Compound & Space group & System & Theory & Remark & Result & measured \\
\hline
cubic perovskite cesium calcium bromide & - & - & DFT (PBEsol) & - & lowest optical phonon at the zone centre (negative if imaginary) 29.25 cm⁻¹; mean electronic relative permittivity 3.144; long-wavelength refractive index (mean over directions) 1.773; birefringence (extraordinary less ordinary index) 0.000 & - \\
trigonal ordered Si0.5Ge0.5 & P3m1 & - & DFT (PBEsol) & - & elastic constant C33 180.4 GPa; elastic constant C44 46.89 GPa & - \\
orthorhombic ordered W0.75Mo0.25C & Amm2 & - & MACE-MPA-0 (machine-learned potential) & - & volume 10.3 Å³ per atom & - \\
β-gallium selenide & P63/mmc & - & PBE+D3(BJ) & without LO-TO splitting & top optical phonon 303 cm⁻¹ & highest zone-centre phonon = 306.4 cm⁻¹ (hexagonal layered (beta), single crystal, Raman scattering) \\
monoclinic HgCd5Se6 & Cm & +1.2% uniaxial strain along [100] & SevenNet-l3i5+D3(BJ) (machine-learned potential) & - & energy relative to the unstrained cell 0.455 meV/atom; uniaxial stress, positive in tension 0.426 GPa & - \\
BiSbTe3 & - & sheet & RPBE & - & lowest optical phonon at the zone centre (negative if imaginary) 39.35 cm⁻¹ & - \\
trigonal MoCrCaO6 & P312 & on the lattice of CaTiMoO6 & LAK & - & density of states within about 0.2 eV of the Fermi level 0.415 states/eV per atom; spin polarisation near the Fermi level 100 %; largest spin moment on one atom 2.139 μB & - \\
rhombohedral Nb2Zr2HfN5 & R3m & - & DFT (LDA) & - & calculated band gap 0.00 eV & - \\